At the r²SCAN level, Er₄Hf₃O₁₂ [P-1, no. 2] shows a static permittivity of 17.1.
At the r2SCAN+rVV10 level, ordered AgIn₀.₅Al₀.₅Te₂ [I-4, no. 82] shows a static permittivity of 10.7.
According to r²SCAN, InHfTaN4 [Ima2] has a static permittivity of 45.8.
At the r2SCAN+rVV10 level, KBO₂ [R-3c, no. 167] shows a static permittivity of 5.1.
At the r²SCAN level, AuPO4 [C2/c] shows a static permittivity of 5.8.
At the HSE level, KBrO₃ [R3m, no. 160] shows a static permittivity of 6.3. As measured, it has a static permittivity of 7.3 (295 K, dielectric measurement at 2 MHz).
At the r2SCAN+rVV10 level, HfZr₂N₄ [R-3m, no. 166] shows a static permittivity of 64.0.
At the r²SCAN level, Na2MgF4 [Pbam] shows a static permittivity of 5.6.
At the r2SCAN+rVV10 level, Ba2(OH)3I [P-62m] shows a static permittivity of 10.8.
According to r²SCAN, FeAs2P2 [C2221] has a static permittivity of 30.6.
According to r²SCAN, LiAlF4 [C2/m] has a static permittivity of 3.2.
According to GGA-PBEsol, RbBi₂F₇ [Pmmn, no. 59] has a static permittivity of 17.7.
At the r²SCAN level, AgInS₂ [R-3m, no. 166] shows a static permittivity of 24.8.
At the r2SCAN+rVV10 level, IrAsSe [P2₁3, no. 198] shows a static permittivity of 18.6.
According to r²SCAN, Zn₂ScSbO₆ [R3, no. 146] has a static permittivity of 18.5.
According to r2SCAN+rVV10, LiHfNSe [Pmmn, no. 59] has a static permittivity of 21.1.
According to PBEsol+U, LiUSiO₅ [Cc, no. 9] has a static permittivity of 9.6.
At the r2SCAN+rVV10 level, KBaP [P-62m] shows a static permittivity of 30.2.
According to r²SCAN, LuAlF6 [P21/c] has a static permittivity of 5.3.
At the r2SCAN+rVV10 level, RaHfS₃ [Pnma, no. 62] shows a static permittivity of 20.4.
According to r2SCAN+D4, VCO4 [Cmm2] has a static permittivity of 19.6.
At the r²SCAN level, Li₃AlW₂O₉ [P3c1, no. 158] shows a static permittivity of 45.4.
At the r2SCAN+rVV10 level, RuOsGe₃ [Pnc2, no. 30] shows a static permittivity of 64.2.
According to r²SCAN, CsIO₃ [R3m, no. 160] has a static permittivity of 6.4.